Computed values

Q: What does DFT (PBE) give for cubic K2ReBr6 [Fm-3m] (-1% biaxial strain in the (111) plane) (remark: not the ground state)?
A: The volume is 33.1 Å³/atom.
Measurements on unstrained K2ReBr6 (Fm-3m) find a volume of 31.65 Å³/atom (diffraction).

Q: What does PBE+D3(BJ) give for Bi6Te5Se [P3m1, No. 156] (+1% [1-100] uniaxial strain)?
A: The volume is 33.0 Å³/atom.

Task: estimate the rigid-ion Morse (force field) result for Ba3ZrTi2O9 [Pmm2, No. 25] (+1% [001] uniaxial strain) (remark: doubtful).
Answer: volume 13.6 Å³/atom

Q: What does PET-MAD-S 1.6 (machine-learned potential) give for Y2InAs3 [P-6m2, No. 187]?
A: The volume is 24.7 Å³/atom.

Task: estimate the PET-MAD-S 1.6 (machine-learned potential) result for GaAlSb2 [P3m1, No. 156] (-0.75% [11-20] uniaxial strain).
Answer: volume 29.1 Å³/atom

Q: What does EAM (force field) give for Mo7W [Im-3m, No. 229] (-2% [001] uniaxial strain)?
A: The volume is 15.5 Å³/atom.

Task: estimate the DFT (PBEsol) result for YLuSe2F2 [R-3m, No. 166] (ε_biax = -0.8% in the (0001) plane).
Answer: volume 19.9 Å³/atom

Q: What does MACE-MPA-0 (machine-learned potential) give for RuPdGe2 [P2_1, No. 4] (ε_biax = -2.4% in the (001) plane)?
A: The volume is 14.6 Å³/atom.

Task: estimate the DFT (PBE) result for TiPdSi2 [Pmn21] (+1% uniaxial strain along [100]).
Answer: volume 14.6 Å³/atom

Task: estimate the DFT (PBEsol) result for TiRuO3 [R3c, No. 161] (at 5 GPa).
Answer: volume 9.8 Å³/atom

Task: estimate the PET-OMat-S (machine-learned potential) result for K2ZrWO6 [P4/mmm, No. 123] (at 3 GPa).
Answer: volume 13.5 Å³/atom

Task: estimate the DFT (PBE) result for Ca2TiTaO6 [P4/mmm, No. 123].
Answer: volume 12.5 Å³/atom